Computed values

Task: estimate the PET-OMAD-S (machine-learned potential) result for trigonal Hg4Zn2S3Se3 in P3m1 (remark: without LO-TO splitting).
Answer: maximum zone-center phonon frequency (no LO-TO splitting) 311 cm⁻¹

Task: estimate the PBEsol result for rhombohedral Mg2Zn3S3Te2 in R3m (+2% strain along the [1-100] axis, no transverse cell relaxation) (remark: without LO-TO splitting).
Answer: maximum zone-center phonon frequency (no LO-TO splitting) 351 cm⁻¹

Task: estimate the GFN1-xTB (tight binding) result for orthorhombic B4P3Sb in Amm2 (remark: without LO-TO splitting).
Answer: maximum zone-center phonon frequency (no LO-TO splitting) 776 cm⁻¹

Q: What does PBEsol give for cubic LiVCoAl in F-43m ((001) biaxial strain, ε = -2.4%) (remark: without LO-TO splitting)?
A: The maximum zone-center phonon frequency (no LO-TO splitting) is 548 cm⁻¹.

Q: What does r2SCAN give for CdZnSSe in R3m (remark: without LO-TO splitting)?
A: The maximum zone-center phonon frequency (no LO-TO splitting) is 331 cm⁻¹.

Task: estimate the PET-OMat-S (machine-learned potential) result for trigonal In2GaAl3N6 in P3m1 (remark: without LO-TO splitting).
Answer: maximum zone-center phonon frequency (no LO-TO splitting) 789 cm⁻¹

Task: estimate the HISS result for monoclinic Pb2ZrTiO6 in Cm ((010) biaxial strain, ε = -4.5%) (remark: without LO-TO splitting).
Answer: maximum zone-center phonon frequency (no LO-TO splitting) 861 cm⁻¹

Task: estimate the N12 result for hexagonal PdTe ((0001) biaxial strain, ε = +1%) (remark: without LO-TO splitting).
Answer: maximum zone-center phonon frequency (no LO-TO splitting) 193 cm⁻¹

Q: What does PET-OMAD-S (machine-learned potential) give for trigonal InGa5P6 in P31m (remark: without LO-TO splitting)?
A: The maximum zone-center phonon frequency (no LO-TO splitting) is 372 cm⁻¹.

Q: What does HSE06 give for orthorhombic MoB ((001) biaxial strain, ε = -0.8%) (remark: without LO-TO splitting)?
A: The maximum zone-center phonon frequency (no LO-TO splitting) is 687 cm⁻¹.

Q: What does PET-OMAD-S (machine-learned potential) give for GeAs2 in Pa-3 (remark: without LO-TO splitting)?
A: The maximum zone-center phonon frequency (no LO-TO splitting) is 242 cm⁻¹.

Q: What does HISS give for TiRh2 in Cmmm (remark: without LO-TO splitting)?
A: The maximum zone-center phonon frequency (no LO-TO splitting) is 296 cm⁻¹.

Q: What does LDA give for chalcopyrite ZnSnAs2 in I-42d (+0.5% biaxial strain in the (001) plane) (remark: without LO-TO splitting)?
A: The maximum zone-center phonon frequency (no LO-TO splitting) is 249 cm⁻¹.

Q: What does r2SCAN give for monoclinic In2PbBi2 in C2/m (remark: without LO-TO splitting)?
A: The maximum zone-center phonon frequency (no LO-TO splitting) is 108 cm⁻¹.

Task: estimate the PBEsol result for InTe-II (remark: without LO-TO splitting).
Answer: maximum zone-center phonon frequency (no LO-TO splitting) 89 cm⁻¹

Task: estimate the HSE06 result for CdSnP2 chalcopyrite (shear strain of +3% between the [110] and [001] directions) (remark: without LO-TO splitting).
Answer: maximum zone-center phonon frequency (no LO-TO splitting) 354 cm⁻¹

Task: estimate the r2SCAN result for rhombohedral AlB4N5 in R3m ((0001) biaxial strain, ε = +1%) (remark: without LO-TO splitting).
Answer: maximum zone-center phonon frequency (no LO-TO splitting) 1261 cm⁻¹

Q: What does r2SCAN give for orthorhombic Al5Bi3Se3 in Pmm2 (remark: without LO-TO splitting)?
A: The maximum zone-center phonon frequency (no LO-TO splitting) is 407 cm⁻¹.

Task: estimate the r2SCAN result for orthorhombic CsTlTiCl5Br in Imm2 (remark: without LO-TO splitting).
Answer: maximum zone-center phonon frequency (no LO-TO splitting) 328 cm⁻¹

Task: estimate the PBEsol result for Hf2V3Ni in R-3m (remark: without LO-TO splitting).
Answer: maximum zone-center phonon frequency (no LO-TO splitting) 317 cm⁻¹

Q: What does Stillinger-Weber (force field) give for tetragonal Cd5S3Te2 in I-4m2 (remark: without LO-TO splitting)?
A: The maximum zone-center phonon frequency (no LO-TO splitting) is 374 cm⁻¹.

Q: What does PET-OMat-S (machine-learned potential) give for YPtAuAg in I-4m2 (-0.5% uniaxial strain along [001]) (remark: without LO-TO splitting)?
A: The maximum zone-center phonon frequency (no LO-TO splitting) is 180 cm⁻¹.

Task: estimate the PBEsol result for rhombohedral Ag2InBiCl6 in R3 (remark: without LO-TO splitting).
Answer: maximum zone-center phonon frequency (no LO-TO splitting) 248 cm⁻¹

Task: estimate the PET-MAD-S 1.6 (machine-learned potential) result for tetragonal La3ZnIn2 in P4/mmm ((001) biaxial strain, ε = +0.75%) (remark: without LO-TO splitting).
Answer: maximum zone-center phonon frequency (no LO-TO splitting) 115 cm⁻¹

Q: What does HSE06 give for trigonal Rb2LiIrI6 in P-3m1 (at p = 2 GPa) (remark: doubtful: two programs disagree under PBEsol; without LO-TO splitting)?
A: The maximum zone-center phonon frequency (no LO-TO splitting) is 274 cm⁻¹.

Task: estimate the HISS result for hexagonal Zr2N2Se in P63/mmc (remark: without LO-TO splitting).
Answer: maximum zone-center phonon frequency (no LO-TO splitting) 698 cm⁻¹

When MoO3 (orthorhombic alpha, Pnma) is measured, the highest zone-centre phonon is 996 cm⁻¹ (300 K, micro-Raman).
Q: What does PET-MAD-S 1.6 (machine-learned potential) give for hexagonal MoO3 in P63 (remark: without LO-TO splitting)?
A: The maximum zone-center phonon frequency (no LO-TO splitting) is 946 cm⁻¹.

Q: What does PBEsol give for orthorhombic Ga5P2As2Sb in Imm2 (remark: without LO-TO splitting)?
A: The maximum zone-center phonon frequency (no LO-TO splitting) is 345 cm⁻¹.

Task: estimate the PBEsol result for orthorhombic Li4CuNBrCl in Imm2 ((010) biaxial strain, ε = +1%) (remark: without LO-TO splitting).
Answer: maximum zone-center phonon frequency (no LO-TO splitting) 743 cm⁻¹

Q: What does PBEsol give for TiN (remark: without LO-TO splitting)?
A: The maximum zone-center phonon frequency (no LO-TO splitting) is 535 cm⁻¹.

Task: estimate the HSE06 result for rhombohedral BaPdAlIn in R3m (same cell size and shape as BaPdZnIn) (remark: without LO-TO splitting).
Answer: maximum zone-center phonon frequency (no LO-TO splitting) 250 cm⁻¹

Q: What does PBEsol give for hexagonal Zr3Al in P63/mmc (remark: without LO-TO splitting)?
A: The maximum zone-center phonon frequency (no LO-TO splitting) is 266 cm⁻¹.